First-principles data

When a sheet of CdWMoO6 is calculated with LDA, the work function Φ is 4.86 eV.

We ran PBEsol on YFe2Si2 [I4/mmm, #139] (+2% biaxial (001) strain at constant perpendicular cell length) and found that its DOS within ~0.2 eV of EF is 0.880 states/eV per atom and its direction-averaged in-plane stress σip (positive for tension) is 6.555 GPa.

When Sc2SeTe2 [R3m, #160] is calculated with PBE+D3(BJ), the elastic stiffness c13 is 16.66 GPa, the elastic stiffness c33 is 51.92 GPa, the elastic stiffness c44 is 14.87 GPa and the νH is 0.248.

We ran r2SCAN on willemite-II Si3N4 and found that its mean electronic dielectric constant ε∞ is 4.386. In experiments on Si3N4 (phase not stated), the electronic permittivity is 4.

We ran PBE on VN [Fm-3m, #225] (under 9 GPa pressure) and found that its elastic stiffness c44 is 132.2 GPa, its νH is 0.289, its isotropic aggregate VP is 9.631 km s⁻¹, its polycrystalline transverse sound velocity is 5.245 km s⁻¹ and its Debye temperature from elastic constants is 853.2 K. In the lab, VN (Fm-3m) shows a C44 of 133 GPa (film, line-focus acoustic microscopy) and a Poisson's ratio of 0.256 (film, VRH average of measured elastic constants). In the lab, VN (NaCl type, Fm-3m) at ambient pressure shows a Debye temperature of 527 K (298 K, diffraction, X-ray Debye-Waller factors).

We ran PBE0 on a two-dimensional structure of Ga6Te3Se2S (+6% uniaxial strain along the shortest lattice vector) and found that its computed bandgap energy is 2.16 eV.

When CaMgGe [F-43m, #216] ((111)-plane biaxial strain: -1%) is calculated with r2SCAN, the computed bandgap energy is 0.90 eV.

We ran r2SCAN on Si5C3 [Pm] (at 12 GPa) and found that its lattice parameter a is 4.879 Å, its lattice constant b is 2.692 Å, its lattice parameter c is 6.771 Å, its theoretical density is 3.379 g cm⁻³, its mean distance to the closest neighbouring atom is 1.817 Å and its distance from silicon to the closest atom in its first coordination shell is 1.813 Å.

We ran PBE on WNb2SnS8 [C2/m, #12] and found that its theoretical density is 4.714 g cm⁻³, its mean distance to the closest neighbouring atom is 2.462 Å, its lattice parameter a is 11.67 Å, its lattice constant b is 6.876 Å, its lattice parameter c is 7.606 Å and its β angle of the conventional unit cell is 120.8 deg.

We ran PBEsol on Mn5S8 [C2/m, #12] and found that its theoretical density is 4.659 g cm⁻³, its mean distance to the closest neighbouring atom is 2.238 Å, its lattice parameter a is 10.21 Å, its lattice constant b is 6.595 Å, its lattice parameter c is 5.626 Å and its β angle of the conventional unit cell is 91.03 deg.

We ran RPBE on SnSi4C5 [P3m1, #156] (remark: doubtful: it includes the strain energy of another functional's geometry) and found that its E_f is 0.12 eV per atom.

When NbMo [Cmmm, #65] ((100)-plane biaxial strain: +1.5%) is calculated with r2SCAN, the mean atomic volume is 17.0 Å3/atom.

We ran PBEsol on FeTi2S4 [C2/m, #12] ((001)-plane biaxial strain: +1%) (remark: doubtful: the average over energy may be far from the value at the Fermi level itself, and can even change the other way) and found that its DOS within ~0.2 eV of EF is 0.554 states/eV per atom.

When Rb2GeS3 [C2/m, #12] is calculated with PBE, the lattice parameter a is 13.77 Å, the lattice constant b is 7.002 Å, the lattice parameter c is 9.881 Å, the theoretical density is 2.914 g cm⁻³, the mean distance to the closest neighbouring atom is 2.607 Å and the β angle of the conventional unit cell is 125.6 deg.

We ran PBE on Cr3GaO [Pm-3m, #221] (using the Cr3GaN cell parameters) and found that its DOS within ~0.2 eV of EF is 0.988 states/eV per atom, its spin polarisation in the vicinity of the Fermi level is 20.36 % and its largest atomic spin magnetic moment is 0.090 μ_B.

We ran PET-MAD-S 1.6 (machine-learned potential) on Y4N3F3 [C2, #5] and found that its E_f is -2.76 eV per atom.

We ran SCAN on Hf3Nb2N5 [R-3m, #166] and found that its DOS within ~0.2 eV of EF is 0.334 states/eV per atom.

We ran LDA on Ti3CN2 [C2/m, #12] (C2/m-ordered) (remark: doubtful: it includes the strain energy of another functional's geometry) and found that its energy per atom referenced to the C2/c atomic arrangement is 1.566 meV/atom.

When face-centered cubic Al is calculated with PBE, the DOS within ~0.2 eV of EF is 0.395 states/eV per atom, the average Fermi velocity is 15.12 10⁵ m/s, the isotropic shear modulus μ (Hill approximation) is 30.92 GPa, the polycrystalline Young's modulus (Hill) is 81.94 GPa, the elastic stiffness c11 is 113.2 GPa and the elastic stiffness c12 is 60.32 GPa. Experiment gives it a shear modulus of 27 GPa (291 K), a Young's modulus of 70 GPa (bulk), a C11 of 108.2 GPa (fcc, single crystal, 298 K) and a C12 of 61 GPa (fcc, single crystal, 298 K).

We ran HSE06@PBE on a two-dimensional structure of BiSbTe3 and found that its electron affinity χ is 4.01 eV.

When Bi2P2Se3 [R-3m, #166] is calculated with RPBE, the lowest optical phonon frequency at Γ (imaginary shown as negative) is -39.68 cm-1.

When Al2NP [P3m1, #156] is calculated with PBE (remark: without LO-TO splitting), the highest Γ-point phonon frequency is 622 cm-1.

When C5Si [P3m1, #156] (+1.5% biaxial (0001) strain at constant perpendicular cell length) is calculated with PBEsol, the lowest optical phonon frequency at Γ (imaginary shown as negative) is 279.3 cm-1, the mean electronic dielectric constant ε∞ is 6.949, the n∞ (orientational average) is 2.636 and the birefringence n∥ − n⊥ relative to the optic axis is -0.048.

We ran PET-OMat-S (machine-learned potential) on a two-dimensional structure of Bi2SbAsSe3Te3 (biaxial strain ε∥ = -2%) and found that its ΔE vs. the undeformed cell is 5.376 meV/atom and its average in-plane stress σ2D (+ tensile, − compressive) is -1.439 N/m.